First-principles data

| Formula | Space group | System | Method | Remark | EA [eV] | experimental value |
|---|---|---|---|---|---|---|
| Cd1 Mg1 S2 | R3m, no. 160 | (11-20) surface plane, film thickness 8.1 Å | vdW-DF | - | 3.59 | - |
| Cd1 Te2 Zn1 | R3m, no. 160 | (11-20) surface plane, film thickness 6.6 Å | DFT-PBE | - | 3.31 | - |
| Ga1 In1 S1 Se1 | - | As_S center in a sheet, 1 out of 9 | HSE06@PBE | doubtful | 5.36 | - |
| N2 O1 Ti2 | Cmc21, no. 36 | (0 1 0) surface plane, film thickness 6.0 Å | DFT-PBEsol | - | 2.66 | - |
| MgSiN2 | P3m1 | (11-20) surface, 7.7 Å film | DFT-PBEsol | - | 3.11 | - |
| ScGaAlN3 | Imm2 | (010) surface, 8.8 Å film | HSEsol | - | 2.03 | - |
| perovskite cadmium metastannate | - | (0 0 1) surface plane, film thickness 11.0 Å | DFT-PBE | - | 5.89 | - |
| Si2N2O | Cmc21 | (010) surface, 5.5 Å film | PBEsol+D3(BJ) | - | 3.71 | - |
| Na3LiAgCl3Br2 | Imm2 | (100) surface, 6.0 Å film | hybrid DFT (HSE06) | - | 2.96 | - |
| tin dioxide | Pbca, no. 61 | (0 1 0) surface plane, film thickness 4.8 Å | HSE03 | - | 5.56 | SnO2 (rutile, P42/mnm): electron affinity = 4.5 eV (approximate, from conduction band minimum versus vacuum) |
| carbon dioxide | P3121, no. 152 | (0001) surface plane, film thickness 4.6 Å | DFT-PBE | - | 3.93 | - |
| calcium chloride | Fm-3m, no. 225 | (1 1 0) surface plane, film thickness 7.0 Å | DFT-PBEsol | - | 1.70 | - |
| Al1 As2 B3 P2 | Cm, no. 8 | (0 1 0) surface plane, film thickness 3.4 Å | DFT-PBE | - | 4.12 | - |
| Ga1 O3 Sc1 | C2/m, no. 12 | (1 0 0) surface plane, film thickness 19.0 Å | DFT-PBE | - | 3.04 | - |
| Mg6 Se1 Te5 | P-3m1, no. 164 | (10-10) surface plane, film thickness 7.1 Å | DFT-PBEsol | - | 3.29 | - |
| Ag2BrI | R3m | (11-20) surface, 4.5 Å film | DFT-PBE | - | 3.37 | - |
| layered perovskite KLaTiO4 | - | (1 0 0) surface plane, film thickness 3.8 Å | DFT (r2SCAN) | - | 1.58 | - |
| titanium dioxide(B) | C2/m, no. 12 | (1 0 0) surface plane, film thickness 11.6 Å | hybrid DFT (HSE06) | doubtful: the cell's symmetry or starting geometry may have kept it from a lower structure | 3.86 | TiO2 (phase not stated): electron affinity = 4.1 eV |
| Al2 Ga1 N4 Sc1 | P4mm, no. 99 | (1 1 0) surface plane, film thickness 10.7 Å | DFT (LDA) | - | 3.54 | - |
| monoclinic gallium oxide | - | (1 0 0) surface plane, film thickness 17.7 Å | DFT (LDA) | - | 4.92 | electron affinity = 4 eV (single crystal, (100) face, photoemission spectroscopy) |
| zinc-blende AlP | F-43m | (110) surface, 15.6 Å film | DFT-PBE | - | 4.46 | - |
| CdHgS2 | - | (11-20) film, about 8 Å thick ({110} on the underlying cubic axes), with Se for the outermost S | HSE06@PBE | - | 4.34 | - |
| In2Ga4Se3S3 | - | sheet | DFT-PBEsol | doubtful | 4.08 | - |
| gallium arsenide | - | (1 1 0) surface plane, film thickness 16.0 Å | DFT-PBE | - | 3.88 | electron affinity = 4.07 eV (single crystal, (110) face, photoelectric threshold minus gap) |
| Pb3 S2 Se1 | P-3m1, no. 164 | (11-20) surface plane, film thickness 8.4 Å | DFT-PBEsol | - | 3.46 | - |
| Hf3S5Se | Cm | sheet, 1 layer | HSE06@PBE | - | 4.74 | - |
| Al1 H1 O2 | Cmc21, no. 36 | 2D slab, number of layers: 3 | PBE+D3(BJ) | - | 1.23 | - |
| chalcopyrite CuGaTe2 | I-42d | (110) surface, 6.5 Å film | DFT (r2SCAN) | - | 4.44 | - |
| In6 S2 Se3 Te1 | - | 2D slab | r2SCAN+D3(BJ) | doubtful | 4.25 | - |
| Bi1 Se1 Te1 Tl1 | R3m, no. 160 | (11-20) surface plane, film thickness 6.5 Å | PBE0@PBE | - | 3.73 | - |
| Pb3 Se2 Sn2 Te3 | Imm2, no. 44 | (0 1 0) surface plane, film thickness 6.3 Å | hybrid DFT (HSE06) | - | 3.09 | - |
| S1 Se1 Zr1 | Imma, no. 74 | (1 1 0) surface plane, film thickness 5.3 Å | DFT (r2SCAN) | - | 4.59 | - |